We ran PBEsol on Fe3Si [Fm-3m, cubic] and found that its atomic volume is 11 A^3/atom. Experimentally, it has a volume of 11.24 Å³/atom (diffraction).
We ran PBEsol on CeIrGe3 [I4mm, tetragonal] and found that its atomic volume is 19 A^3/atom.
When Mg2ZnS2Se [Cmc21] is calculated with PBEsol, the atomic volume is 23 A^3/atom.
When RbAgInCl6 [C2, monoclinic] is calculated with PET-OMat-S (machine-learned potential), the atomic volume is 33 A^3/atom.
When Y4Po3Te [Pm-3m, cubic] is calculated with r2SCAN+SOC, the atomic volume is 31 A^3/atom.
We ran PBEsol on YAg2Al [Fm-3m, cubic] and found that its atomic volume is 19 A^3/atom.
We ran PBEsol on La8Ag6CuAu [I4/mmm, tetragonal] and found that its atomic volume is 26 A^3/atom.
When ordered In0.4Al0.6As [Cm, monoclinic] is calculated with r2SCAN, the atomic volume is 25 A^3/atom.
When BaPb5HfO8 [Immm] is calculated with r2SCAN, the atomic volume is 18 A^3/atom.
We ran PET-MAD-S 1.6 (machine-learned potential) on RaAlSiH [P3m1] and found that its atomic volume is 23 A^3/atom.
When Y2HfO5 [Cmcm] is calculated with r2SCAN, the atomic volume is 15 A^3/atom.
When MgScCu2Ga2 [P-3m1, trigonal] is calculated with r2SCAN+D3(BJ), the atomic volume is 16 A^3/atom.
We ran PET-OMat-S (machine-learned potential) on BaCu4P2 [P2/m, monoclinic] and found that its atomic volume is 18 A^3/atom.
When VWC2 [P4/mmm] is calculated with PBEsol, the atomic volume is 10 A^3/atom.
We ran PBEsol on ordered PbSnSe1.25S0.25Te0.5 [Fmm2, orthorhombic] and found that its atomic volume is 28 A^3/atom.
We ran PET-OMat-S+D3(BJ) (machine-learned potential) on PbCdI4 [C2/m, monoclinic] and found that its atomic volume is 39 A^3/atom.